First-principles data

We ran HSE06 on ZrSi2 (Cmcm) (-2% biaxial strain in the (001) plane) and found that its softest optical mode frequency at q = 0 (negative if unstable) is 159.2 1/cm.
We ran PET-MAD-S 1.6 (machine-learned potential) on orthorhombic potassium niobium oxide and found that its mean atomic volume is 13 A^3/atom. Experimentally, KNbO3 (Amm2) has a volume of 12.94 Å³/atom (diffraction).
When orthorhombic SnZnCu2S2Se2 (Fmm2) is calculated with r2SCAN, the E_form is -0.5 eV per atom.
When PbSn5Se6 (C2/m) is calculated with HSEsol, the mean atomic volume is 26 A^3/atom.
We ran PET-MAD-S 1.6 (machine-learned potential) on rhombohedral In3B4P4As3 (R3m) and found that its softest optical mode frequency at q = 0 (negative if unstable) is -30.99 1/cm.
We ran PBEsol on monoclinic Mg2Ge2PAs3 (C2) and found that its E_form is -0.2 eV per atom.
When hexagonal Au5Hf (P-62m) is calculated with HISS, the mean atomic volume is 18 A^3/atom.
We ran PBEsol on hexagonal AlRbSi (P63/mmc) (remark: doubtful: the gap is so narrow that the bands may be inverted) and found that its hole effective mass m_h* harmonically averaged over directions is 0.225 m_0.
When tetragonal ZnCo4La2Ge3 (P-4m2) is calculated with HSE06, the calculated band gap is 0.0 eV.
We ran optB86b-vdW on NiAg2Cu3 (P2/m) and found that its E_form is 0.1 eV per atom.
We ran HSE06 on trigonal GaBNP (P3m1) (ε_biax = -4.5% in the (10-10) plane, all other strains zero) and found that its calculated band gap is 1.6 eV.
We ran r2SCAN on Pt7Ni2 (P-31m) (at 5 GPa) (remark: doubtful) and found that its spin polarisation of the electronic states near the Fermi level is -28.64 %.